First-principles data

| Crystal | Symmetry | System | Functional | Remark | Result | observed |
|---|---|---|---|---|---|---|
| α-GeSe | - | - | PET-MAD-S 1.6 (machine-learned potential) | doubtful: it includes the strain energy of another functional's geometry | ΔEf -0.18 eV/atom | formation enthalpy -50.3 kJ/mol (298.15 K) |
| Heusler SnMnNi₂ | Fm3̄m | - | WC | - | N(E) within ~0.4 eV of EF 0.656 states/eV per atom; spin polarisation near the Fermi level -25.97 %; maximum local spin moment 3.427 μB | - |
| zinc blende CdSe | - | - | optB88-vdW | - | Voigt–Reuss–Hill shear modulus 13.19 GPa; aggregate Young's modulus Y (VRH) 36.15 GPa; elastic tensor component C11 56.44 GPa; elastic tensor component C12 41.52 GPa; elastic tensor component C44 19.32 GPa; Γ-point frequency of the computational cell's topmost phonon branch 174.6 cm-1 | CdSe (F-43m): Young's modulus 53 GPa (film, on GaSb (211)B substrate, nanoindentation); CdSe (P63mc): shear modulus 15.29 GPa (polycrystal, 295 K, from pulse-echo speeds of sound) |
| (100)-oriented orthorhombic NiGe surface | - | film thickness 13.3 Å | DFT (LDA) | doubtful: it includes the strain energy of another functional's geometry | specific surface energy 2.22 J/m^2 | - |
| GeSi₆ | Cm | - | DFT-r2SCAN | - | unit-cell parameter a 6.699 angstrom; lattice constant b 3.867 angstrom; unit-cell edge length c 22.21 angstrom | - |
| HfZr2N3 | Immm | (010) surface, 6.8 Å film | SevenNet-l3i5 (machine-learned potential) | - | specific surface energy 1.27 J/m^2 | - |
| Sn₂CuAu | Imm2 | - | DFT-PBEsol | - | ΔEf -0.15 eV/atom | - |
| Zn₂MgSe₃ | Imm2 | - | MACE-MPA-0 (machine-learned potential) | - | ΔEf -0.89 eV/atom | - |